First-principles data

* monoclinic AgTe [P21/c]: r2SCAN+rVV10 volume 26.2 Å³/atom; vs experiment: AgTe (Pnma): volume 25.74 Å³/atom (diffraction)
* hexagonal YAu2Al [P63/mmc], element: Al: DFT (PBE) field gradient Vzz at Al 2.95 10²¹ V/m², asymmetry η of the gradient at Al 0.00, quadrupole coupling of ²⁷Al 10.47 MHz, frequency of ²⁷Al's highest NQR line 3.14 MHz